D022 VPt$_3$
functional: DFT (r2SCAN)
remark: doubtful
ΔH$_f$: -0.51 eV/atom
measured: formation enthalpy = -0.284 eV/atom (direct synthesis calorimetry at 1473 K)

AlB$_2$N$_2$P (No. 119), -3.6% uniaxial strain parallel to [100]
functional: DFT (LDA)
hole effective mass (harmonic mean over directions): 0.313 m_0
strain energy: 17.61 meV/atom
σ$_{uniaxial}$ (tensile > 0): -17.42 GPa

InAlN2 (R-3m)
functional: DFT (PBE)
mean atomic volume: 10.8 Å³/atom

zincblende BAs, +2.4% equibiaxial strain in (111), other strain components zero
functional: DFT (PBEsol)
theoretical minimum direct energy gap: 2.982 eV
measured: unstrained BAs (F-43m): smallest direct gap = 4.12 eV (298 K, ellipsometry)

indium scandium nitride (InSc$_2$N$_3$) (No. 156)
functional: DFT (PBEsol)
remark: without LO-TO splitting
highest optical phonon frequency at Γ: 632 cm-1

ordered Sn$_{0.5}$Ge$_{0.5}$ (No. 164)
functional: DFT (PBEsol)
c$_{13}$: 31.07 GPa
c$_{33}$: 103.3 GPa
c$_{44}$: 21.39 GPa
Poisson's ratio ν$_H$ in the Hill approximation: 0.311
hardness (Vickers, empirical estimate): 3.227 GPa
v$_L$ (polycrystal): 3.746 km/s

intermetallic TaRuRhTi (No. 99)
functional: DFT (r2SCAN)
density of states within about 0.2 eV of the Fermi energy: 0.774 states/eV per atom
⟨v$_F$⟩: 3.850 10⁵ m/s
direction-averaged Drude plasma frequency: 5.233 eV
bare in-plane plasma frequency ω$_p$,ab: 5.093 eV
Drude plasma energy ħω_p along the c axis: 5.502 eV
ρ × λ (directional average): 8.542 10⁻¹⁶ Ω m²

intermetallic Li$_3$In$_2$ (No. 166)
functional: DFT (PBEsol)
ΔH$_f$: -0.33 eV/atom
measured: formation enthalpy = -130.5 kJ/mol (298 K, solution calorimetry in liquid tin)

zirconium molybdenum nitride (ZrMoN$_2$) (No. 187)
functional: DFT (r2SCAN)
ρλ perpendicular to the c-axis: 16.81 10⁻¹⁶ Ω m²
bulk resistivity × MFP, c direction: 29.99 10⁻¹⁶ Ω m²

CsCl-type NiAl
functional: DFT (PBE)
incompressibility: 160 GPa
measured: bulk modulus = 158 GPa

cristobalite-type BPO4 (I-4), +1.5% biaxial strain in the (001) plane
functional: DFT (LDA)
mean atomic volume: 10.4 Å³/atom
measured: unstrained BPO4 (I-4): volume = 10.38 Å³/atom (diffraction)

cubic SrF$_2$ (No. 225), under 6 GPa pressure
functional: PET-OMAD-S (machine-learned potential)
Voigt–Reuss–Hill shear modulus: 38.45 GPa
VRH-averaged elastic modulus E: 102.0 GPa
c$_{11}$: 152.6 GPa
c$_{12}$: 70.12 GPa
c$_{44}$: 36.69 GPa
Poisson's ratio ν$_H$ in the Hill approximation: 0.326
measured: SrF2 (Fm-3m) at ambient pressure: Young's modulus = 85 GPa (single crystal), C11 = 121.6 GPa (300 K, ultrasonic pulse-echo), C12 = 42.98 GPa (300 K, ultrasonic pulse-echo), C44 = 30.4 GPa (single crystal); SrF2 (cubic, Fm-3m) at ambient pressure: Poisson's ratio = 0.29 (polycrystal, 293 K); SrF2 (fluorite, Fm-3m) at ambient pressure: shear modulus = 34.91 GPa (295 K, Hill average of single-crystal constants, ultrasonic pulse)

B2 YZn (Pm-3m), +2% biaxial strain in the (001) plane
functional: DFT (PBEsol)
remark: doubtful
perpendicular strain ε$_⊥$ along the (001) normal: -2.023 %

hcp Mg, biaxially strained by +3% in the (10$\bar{1}$0) plane
functional: EAM (force field)
mean atomic volume: 23.8 Å³/atom
measured: unstrained Mg (P63/mmc): volume = 23.79 Å³/atom (diffraction)

CaCu5-type LaCu5 (P6/mmm)
functional: LDA+SOC
remark: doubtful: it includes the strain energy of another functional's geometry
ΔH$_f$: -0.12 eV/atom
measured: formation enthalpy = -75.7 kJ/mol (298 K)

CuZnN (F-43m)
functional: DFT (LDA)
density of states within about 0.2 eV of the Fermi energy: 0.139 states/eV per atom